DFT results

formula & symmetry & case & method & result & experiment \\
\hline
layered perovskite La$_2$Ti$_2$O$_7$ & P2$_1$ & - & r2SCAN meta-GGA & ion-clamped dielectric constant 5.17; wavenumber of the lowest optical phonon at the Γ point 37 1/cm; max. Gamma-point phonon frequency (incl. LO/TO splitting) 823 1/cm; average frequency of the IR-active modes 81 1/cm & - \\
TaMo$_3$ & Imma & - & r2SCAN meta-GGA & average volume per atom 16.1 A^3/atom & - \\
Ta$_9$C$_5$ & R$\bar{3}$m & - & DFT (PBEsol) & bulk modulus B 275 GPa & - \\
CuAlTe2 & Pmc21 & - & r2SCAN meta-GGA & r2SCAN high-frequency relative permittivity 8.33 & - \\
RaBa3Ce4As8 & R-3m & - & r2SCAN+rVV10 & calculated density 6.01 g/cc; cohesive energy 4.59 eV atom⁻¹ & - \\
NaInO$_2$ & R$\bar{3}$m & - & r2SCAN meta-GGA & average volume per atom 12.4 A^3/atom & - \\
BHSe & P6$_3$mc & - & HSE06+D3 & magnetic moment per atom 0.00 Bohr magnetons per atom & - \\
LaBiTc$_2$O$_{10}$ & P1 & - & r2SCANh & formation energy -1.85 eV atom⁻¹ & - \\
Sc$_2$O$_3$ & Ia$\bar{3}$ & temperature: 300 & Boltzmann equation in PET-MAD, on a structure that the potential relaxed and DFT didn't & mean phonon thermal conductivity κ$_{ph}$ at 300 K from the Peierls-Boltzmann equation with a learned interatomic potential 12.63 W/m·K; lattice thermal conductivity (LTC) along the highest-LTC direction, MLFF-based BTE, 300 K 12.63 W/m·K; min. principal κ$_L$ (300 K, BTE, MLIP) 12.63 W/m·K; highest-to-lowest directional ratio of lattice thermal conductivity κ$_l$ at 300 K obtained by solving the BTE with a machine learning potential (MLP) 1.00; average lattice thermal conductivity without isotope scattering at 300 K from the Boltzmann transport equation with a machine-learned interatomic potential 12.63 W/m·K; MLIP-predicted mean relative line width of the phonon modes at 300 K from the Peierls-Boltzmann equation 1.30 % & thermal conductivity 17 W/(m K) (bixbyite, 298 K) \\
ScHfN$_2$ & R$\bar{3}$m & - & phonons alone in r2SCAN, at 300 K & r2SCAN electron mean free path at 300 K 9.7 nm & - \\
MnIn & P4/mmm & - & r2SCAN meta-GGA & average volume per atom 18.3 A^3/atom & - \\
TlAuS(001) & P4$_2$/nmc & - & r2SCAN meta-GGA & ionization potential 5.50 eV & - \\
CuMg30AlO32 & P4/mmm & - & HSE06 hybrid DFT & formation energy -2.74 eV atom⁻¹ & - \\
α-Cr$_2$O$_3$ & - & - & r2SCAN+U & average volume per atom 9.7 A^3/atom & volume 9.66 Å³/atom (diffraction) \\
CsIr$_5$S$_8$ & C2/m & - & HSE06 hybrid DFT & calculated direct band gap 1.76 eV & - \\
Ta$_2$O$_5$ & C2/c & - & r2SCAN, harmonic & lowest Γ-point optical phonon frequency (r2SCAN, negative if imaginary) 27 1/cm; highest q = 0 phonon frequency from the analytic part of the r2SCAN dynamical matrix 997 1/cm; lowest phonon frequency at cell-doubling wave vectors from r2SCAN (negative values denote imaginary modes) 19 1/cm; r2SCAN most negative phonon frequency (0 if no imaginary modes) 0 1/cm; phonon cutoff frequency from r2SCAN 1021 1/cm; r²SCAN mean phonon frequency 364 1/cm & - \\
Zn$_4$SbTe$_2$I & I$\bar{4}$2m & temperature: 300 & Boltzmann equation in PET-MAD, on a structure that the potential relaxed and DFT didn't & coherence fraction κ$_C$/κ$_L$ at 300 K (MLIP, BTE) 3.80 %; four-phonon scattering fraction for heat-carrying phonons at 300 K (BTE, MLIP) 12.5 %; phonon mean free path at 50% cumulative lattice thermal conductivity at 300 K (BTE, machine-learning potential) 76.8 nm; phonon thermal conductivity along a at 300 K from the BTE with MLIP force constants 2.96 W/m·K; κ$_{ph}$,b (300 K, MLIP + BTE) 2.96 W/m·K; lattice thermal conductivity along the c axis at 300 K (BTE, MLIP) 2.82 W/m·K & - \\
Nb$_6$InSi & Pmna & - & r2SCAN with the coupling to phonons & γ (r2SCAN) 54.22 mJ/(mol K²) & - \\
CoCuAl$_3$ & P$\bar{3}$m1 & - & r2SCAN meta-GGA & r2SCAN resistivity of a square wire of width 8 nm at 300 K, including any spin-orbit correction 17.8 μΩ·cm; Drude relaxation time at 300 K (r2SCAN, with any spin-orbit correction) 32.1 fs; Ziman resistivity ρ$_e$-ph at T = 77 K (r²SCAN plus SOC correction, if any) 0.65 μΩ·cm; ħω_p (r²SCAN) 4.40 eV; phonon-limited TCR at 300 K (r2SCAN, including any SOC correction) 0.411 % per K; r2SCAN electrical resistivity anisotropy ratio (max/min, including any SOC correction) 5.65 & - \\
CsMg$_6$Al$_5$Te$_{14}$ & P1 & - & GW (G0W0@r2SCAN) & calculated energy band gap 3.63 eV & - \\
Pt$_5$InBi & P4/mmm & - & r2SCAN meta-GGA & elastic shear modulus 47 GPa; Young's modulus of elasticity 128 GPa & - \\
BaYAlTiO$_6$ & Pc & - & MS2 & formation energy -3.28 eV atom⁻¹ & - \\
Cu$_6$TiGeTa$_6$O$_{22}$ & R$\bar{3}$ & - & r2SCAN+U & average volume per atom 11.3 A^3/atom & - \\
Cs$_3$Cu$_2$NbTe$_4$I$_2$ & I$\bar{4}$2m & - & r2SCAN meta-GGA & formation energy -0.89 eV atom⁻¹ & - \\